Simulation summary

rhombohedral KMg₂BO₃Br₂ in R32 by DFT-HSE06 -> hole effective mass m_h* harmonically averaged over directions 2.293 m₀, maximum zone-centre vibrational frequency of the computational cell 1282 1/cm
Mg2CdZnTe4 in R3m by MS0 -> m_e* 0.14 m₀
monoclinic V₂CP₂ in C2/m by HSE06+D3(BJ) -> atomic volume 10.7 Å3/atom
monoclinic Ra₂Ba₃SrSe₆ in Cm by DFT-PBEsol (remark: doubtful: it relaxed to a cell whose proportions differ from the given one's by over 8%) -> heat of formation -2.01 eV atom⁻¹
tetragonal tantalum arsenide in I4₁md, +1.5% [001] uniaxial strain, lateral dimensions fixed by DFT-r2SCAN -> lowest q = 0 optical phonon frequency ν_opt (minus sign if imaginary) 121.7 1/cm
rhombohedral Ti₂ZnGa₃ in R-3m by r2SCAN+SOC -> DOS within ~0.2 eV of E_F 0.563 states/eV per atom
tetragonal TaNi₅Al₄ in P4/mmm by DFT-PBEsol (remark: without LO-TO splitting) -> maximum zone-center phonon frequency (no LO-TO splitting) 350 1/cm
MgNi2In in P4/mmm by WC -> DOS within ~0.2 eV of E_F 0.595 states/eV per atom, average v_F 4.935 10⁵ m/s
rhombohedral boron nitride in R3m by PBE0+SOC -> calculated lowest direct band-gap energy E_dir 9.767 eV; vs measured: BN (hexagonal layered, P63/mmc): smallest direct gap = 6.36 eV (film, 300 K, photocurrent excitation spectroscopy)
trigonal Ba₃HfZr₂O₉ in P-3m1 by DFT-r2SCAN -> total (electronic + ionic) dielectric constant 47.2
ZrTe in P-6m2, -0.75% uniaxial strain along [11-20] by DFT-PBEsol -> lowest q = 0 optical phonon frequency ν_opt (minus sign if imaginary) 207.8 1/cm
rhombohedral titanium tin carbide in R3m, lattice parameters set to Ti₂GaC values by LAK -> calculated energy band gap 0.00 eV